With PET-OMat-S (machine-learned potential), we obtain for CsH₂SI (space group Pmma) (remark: doubtful: it relaxed to a cell whose proportions differ from the given one's by over 8%) a bulk modulus K of 6 GPa.
With PET-MAD-S 1.6 (machine-learned potential), we obtain for niobium tungsten ruthenium carbide (NbWRuC₃) (space group Amm2) a cell volume per atom of 10.6 Å³/atom.
With DFT-r2SCAN, we obtain for Pb2CGe (space group R3m) a density of states N(E) averaged over approximately E_F ± 0.2 eV of 0.221 states/eV per atom.
Calculations on ReSeTe (space group P3m1) with rVV10 yield a ρ_calc of 9.357 g cm⁻³, an average nearest-neighbor distance of 2.633 Å, a lattice constant a of 3.364 Å, a unit-cell parameter c of 7.111 Å and a mean Re-site bond distance (CN = 6) of 2.681 Å.
Calculations on C₂BrNO (space group P1̄) (at 3 GPa) with r2SCAN+D3(BJ) yield a lowest zone-center optical phonon frequency (negative if imaginary) of 54.27 cm-1.
With DFT-PBEsol, we obtain for Sn2Ge3S2Te3 (space group Cm) (-1% uniaxial strain along [100]) a strain energy per atom of 0.357 meV atom⁻¹ and a uniaxial stress (tension positive) of -0.457 GPa.
With DFT-HSE06, we obtain for HfNi4Au (space group F-43m) (remark: without LO-TO splitting) a top zone-centre optical mode of 372 cm-1.
With DFT (LDA), we obtain for anticotunnite Li₂O (-0.8% uniaxial strain along [100]) a cell volume per atom of 7.4 Å³/atom. When unstrained Li2O (Fm-3m) is measured, the volume is 8.22 Å³/atom (diffraction).
Calculations on strontium germanide (Sr₂Ge) (space group Fm3̄m) with DFT (LDA) yield a cell volume per atom of 34.7 Å³/atom. Experiment gives Sr2Ge (Pnma) a volume of 33.67 Å³/atom (diffraction).
Calculations on indium bismuth sulfide (InBiS₂) (space group C2/m) (at 2 GPa) with DFT-PBEsol yield a density of states N(E) averaged over approximately E_F ± 0.4 eV of 0.134 states/eV per atom and a highest Γ-point phonon frequency of the simulation cell of 336.3 cm-1.
With DFT-PBEsol, we obtain for MnNi7 (space group Fm-3m) a cell volume per atom of 10.6 Å³/atom.
Calculations on Cu2HgSiS4 (space group Pc) with DFT-PBEsol yield a calculated E_gap of 0.69 eV.
With DFT-r2SCAN, we obtain for intermetallic AgAuSn₈ (space group C222) (+1% biaxial strain in the (100) plane) a density of states N(E) averaged over approximately E_F ± 0.2 eV of 0.419 states/eV per atom and a mean biaxial stress (tension positive) of 0.919 GPa.
Calculations on manganese platinum bismuth antimonide (Mn₄Pt₄BiSb₃) (space group P4̄3m) with DFT-r2SCAN (remark: without LO-TO splitting) yield a top zone-centre optical mode of 205 cm-1.
With DFT-HSE06, we obtain for AlBNP (space group Pmm2) a cell volume per atom of 11.0 Å³/atom.
With PBEsol+D4, we obtain for wurtzite GaP a cell volume per atom of 19.7 Å³/atom. When GaP (F-43m) is measured, the volume is 20.24 Å³/atom (diffraction).
Calculations on Ti₃AlC₂N₂ (space group P3m1) with DFT-PBEsol yield a lowest zone-center optical phonon frequency (negative if imaginary) of 198.6 cm-1, a 300 K lattice-scattering resistivity in the basal plane of 37.13 μΩ·cm, a phonon-limited electrical resistivity ρ_c at room temperature of 16.23 μΩ·cm, an EPC constant λ of 0.287 and a conduction-electron mean free path at room temperature of 7.767 nm.
With PET-OMat-S+D3(BJ) (machine-learned potential), we obtain for ordered AlP₀.₅Sb₀.₅ (space group Pmc2₁) (-0.5% biaxial strain in the (001) plane) a strain energy per atom of 0.576 meV atom⁻¹ and a mean biaxial stress (tension positive) of -0.768 GPa.
With DFT (LDA), we obtain for TaB2 (space group Pmmn) (remark: without LO-TO splitting) a top zone-centre optical mode of 729 cm-1.
Calculations on scandium cobalt silicide (ScCoSi) (space group P4/nmm) with PET-OMat-S (machine-learned potential) (remark: without LO-TO splitting) yield a top zone-centre optical mode of 381 cm-1.
Calculations on barium tin telluride (BaSn₂Te₃) (space group C2/c) with DFT-r2SCAN yield a ρ_calc of 5.085 g cm⁻³, an average nearest-neighbor distance of 3.004 Å, a lattice constant a of 6.759 Å, a unit cell dimension b of 15.31 Å, a unit-cell parameter c of 9.878 Å and an angle β between the conventional lattice vectors a and c of 104.5 deg.
With WC, we obtain for tantalum niobium carbide (TaNb₂C₃) (space group P6̄m2) a density of states N(E) averaged over approximately E_F ± 0.4 eV of 0.743 states/eV per atom.
With DFT-PBEsol, we obtain for zirconium palladium antimonide (Zr₂PdSb₃) (space group P4̄m2) (remark: without LO-TO splitting) a top zone-centre optical mode of 197 cm-1.
With OFR2, we obtain for AlB2-type TiB₂ a density of states N(E) averaged over approximately E_F ± 0.4 eV of 0.142 states/eV per atom.